DFT results

ScInS₃ [Cc, No. 9], Sb dopant on a S site (SbS) (next to 2 In and 1 Sc), substitution level 1/18
functional: GAM
net spin moment of the cell: 0.997 μB
largest spin moment on one atom: 0.244 μB

Ta₅W₄Pd [P4/mmm, No. 123], neutral W monovacancy (VW) (8-fold site), 40-atom cell, μi = μi(pure element)
functional: r2SCAN
defect formation energy: 3.37 eV

(110) In₃P₂Sb surface [Cmc2₁, No. 36], 4.2-Å-thick slab
functional: PBEsol
surface energy: 0.44 J/m2

ErAgTe₂ [P4̄2₁m, No. 113]
functional: r2SCAN
volume: 29.5 Å³/atom

In₃AlAsSb₃ [Amm2, No. 38], Ge dopant on an As site (GeAs), substitution level 1/4
functional: HSE06
calculated widest gap near the Fermi level: 0.407 eV
calculated gap between filled and empty levels: 0.000 eV

ScAu [Pm-3m]
functional: PET-MAD-S 1.6 (machine-learned potential)
volume: 19.5 Å³/atom
lab value: volume = 19.14 Å³/atom (diffraction)

(112̄0) Fe₅Ge surface [P3̄m1, No. 164], 4.0-Å-thick slab
functional: r2SCAN
work function: 4.54 eV

TiMo₈ [C2/m, No. 12]
functional: PBEsol
elastic Debye temperature: 455.9 K

(110) Ca₂LaCu surface [P4mm, No. 99], 5.1-Å-thick slab
functional: PET-MAD-S 1.6 (machine-learned potential)
surface energy: 0.60 J/m2

La₂CrAl₃ [P6₃/mmc, No. 194], Mn dopant on a Cr site (MnCr), substitution level 1/6
functional: r2SCAN+rVV10
substitution energy: -0.44 eV

Mn3Rh [Pm-3m], (111) surface, 6.2 Å film
functional: r2SCAN
density of states within about 0.2 eV of the Fermi level: 1.079 states/eV per atom
spin polarisation near the Fermi level: -9.33 %
largest spin moment on one atom: 3.514 μB

(111) Ni₂Si surface [Fm3̄m, No. 225], 15.2-Å-thick slab
functional: vdW-DF3-opt1
density of states within about 0.2 eV of the Fermi level: 0.605 states/eV per atom

Ga₄AlAsSb₄ [Cm, No. 8]
functional: PBEsol
shear modulus (Hill average): 32.45 GPa
Young's modulus (Hill average): 81.31 GPa
Poisson's ratio (Hill average): 0.253
Vickers hardness (empirical estimate): 4.900 GPa
longitudinal speed of sound in a polycrystal: 4.317 km/s
transverse speed of sound in a polycrystal: 2.483 km/s

CsLaTe₂ [R3̄m, No. 166], Bi dopant on a Te site (BiTe), substitution level 1/14
functional: PET-OMat-S (machine-learned potential)
substitution energy: 2.62 eV

ZnInGaSnN₄ [Pm, No. 6]
functional: PBEsol
bulk modulus: 147 GPa

Zr₂Ti₄NbN₇ [Immm, No. 71], Mn dopant on a Ti site (MnTi) (site 1 of 2), doped with 25% manganese
functional: r2SCAN
density of states within about 0.4 eV of the Fermi level: 0.374 states/eV per atom
spin polarisation near the Fermi level: 1.73 %
net spin moment of the cell: 4.209 μB
largest spin moment on one atom: 3.964 μB